Calculated properties

formula & space group & case & method & remark & magnetic moment [μB/atom] & experiment \\
\hline
L10 MnIr & P4/mmm & +2.25% uniaxial deformation along [001] & SCAN & - & 0.0 & - \\
ScVO2Cl2 & Pmm2 & - & r2SCAN+D3(BJ) & - & 0.3 & - \\
Co$_{3}$Ir$_{3}$CrV & P$\bar{6}$m2 & - & PBEsol & doubtful: two programs disagree under PBEsol & 0.0 & - \\
GaZnCoPt & F$\bar{4}$3m & - & vdW-DF2 & not the ground state & 0.2 & - \\
CrAu5 & Cmmm & -2.25% biaxial strain in the (001) plane & HSE06 & - & 0.0 & - \\
MnCd$_{2}$S$_{3}$ & P6$_{3}$mc & ε$_{biax}$ = +1% in the (11$\bar{2}$0) plane & PBEsol & not the ground state & 0.8 & - \\
AgCoZnGa & F-43m & - & PBEsol+SOC & - & 0.2 & - \\
ZrV$_{3}$S$_{5}$Te$_{3}$ & P3m1 & with the lattice vectors of Hf$_{3}$ZrS$_{5}$Te$_{3}$ & r2SCAN & - & 0.3 & - \\
GaV$_{3}$O$_{6}$ & R3 & with the lattice vectors of ScV$_{3}$O$_{6}$ & r2SCAN & - & 0.6 & - \\
GdSrO$_{4}$ & Cm & - & TM & doubtful: the cells may be in different spin or electronic states, so their differences needn't come from the stated change & 1.0 & - \\
Pd$_{5}$Mn & P$\bar{6}$2m & - & HISS & not the ground state & 1.0 & - \\
HfVS2Te2 & P-6m2 & - & LDA (VWN) & - & 0.1 & - \\
MoCr$_{2}$Li$_{3}$O$_{6}$ & C2/m & - & r2SCAN & doubtful & 0.2 & - \\
CuMgF$_{4}$ & P2$_{1}$/c & - & MS2 & - & 0.2 & - \\
PtNO$_{2}$F$_{6}$ & Cmmm & P = 3 GPa & rVV10 & - & 0.1 & - \\
Ni$_{2}$Pt$_{2}$Mn & C2/m & - & HISS & - & 1.4 & - \\
AlCoGe & P4/nmm & ε$_{biax}$ = +1% in the (110) plane & r2SCAN+SOC & - & 0.2 & - \\
MnAlPb & I4mm & - & LDA & doubtful: it relaxed to a cell whose proportions differ from the given one's by over 8% & 1.1 & - \\
Co$_{2}$W & Immm & - & WC & - & 0.3 & - \\
Mn$_{3}$Si & Pm$\bar{3}$m & with the lattice vectors of Mn$_{3}$Ge & AM05 & - & 1.8 & - \\
CeIrSi3 & I4mm & - & PBEsol+U & doubtful & 0.0 & - \\
Fe$_{3}$As$_{2}$ & P$\bar{3}$m1 & with the lattice vectors of Ru$_{3}$As$_{2}$ & PBEsol+SOC & doubtful & 0.2 & - \\
ilmenite TiNiO$_{3}$ & R$\bar{3}$ & - & SCAN+rVV10 & not the ground state & 0.4 & saturation moment per atom 0.446 μB (in a saturating field, 1.5 K, pulsed-field magnetisation) \\
GaInTiY & F$\bar{4}$3m & with the lattice vectors of YScInGa & r2SCAN+D3(BJ) & - & 0.5 & - \\
SnNi$_{2}$MnSc$_{2}$ & P$\bar{3}$m1 & - & r2SCAN+rVV10 & - & 0.7 & - \\
PtMnZr & P4/nmm & - & MS2 & not the ground state & 1.5 & - \\
ZrNiF$_{6}$ & Fm$\bar{3}$m & ε$_{biax}$ = -1.5% in the (001) plane & AM05 & - & 0.2 & - \\
RuLaBaO$_{4}$ & I4mm & - & PBEsol+SOC & - & 0.1 & - \\
CrLa$_{2}$CaO$_{6}$ & R$\bar{3}$ & - & PBEsol & - & 0.2 & - \\
BiGd$_{2}$O$_{2}$ & I4/mmm & ε$_{biax}$ = +1% in the (001) plane & r2SCAN & - & 2.8 & - \\
CoFe & Amm2 & - & HISS & doubtful: it relaxed to a cell whose proportions differ from the given one's by over 8% & 2.5 & CoFe (ordered CsCl type, Pm-3m): saturation moment per atom 2.5 μB (298 K, atomically ordered, approximate value) \\
Ag$_{3}$Co$_{3}$O$_{4}$ & R$\bar{3}$m & - & r2SCAN & not the ground state & 0.8 & - \\